Crystal; Symmetry; Case; observed; Theory; Result
MnP-type RhGe; -; -; -; HISS; density of states within about 0.4 eV of the Fermi level 0.348 states/eV per atom
CoNiSi2; P2_1; -; -; LAK; density of states within about 0.4 eV of the Fermi level 0.346 states/eV per atom
HoTiGe; P4/nmm; -; ordered moment = 10 μB (for Ho, at 2 K, by neutron diffraction, on a powder); PBEsol+U; "density of states within about 0.4 eV of the Fermi level 1.829 states/eV per atom; spin polarisation near the Fermi level -43.46 %; largest spin moment on one atom 3.401 μB"
V6MoFe; Pm-3; -; -; v2-sregTM; density of states within about 0.4 eV of the Fermi level 1.090 states/eV per atom
TaTiCo2Pt2Al2; P2/m; 2 + 2 superlattice; -; WC; density of states within about 0.4 eV of the Fermi level 0.767 states/eV per atom
W2IrPt; Pmm2; 1 + 1 superlattice; -; r²SCAN-L; density of states within about 0.4 eV of the Fermi level 0.541 states/eV per atom
ordered Cr5Sn0.5Ge0.5; Cmmm; 1 + 1 superlattice; -; MGGAC; density of states within about 0.4 eV of the Fermi level 0.589 states/eV per atom
RuWO4; Cmmm; 1 + 1 superlattice; -; SCAN; density of states within about 0.4 eV of the Fermi level 0.412 states/eV per atom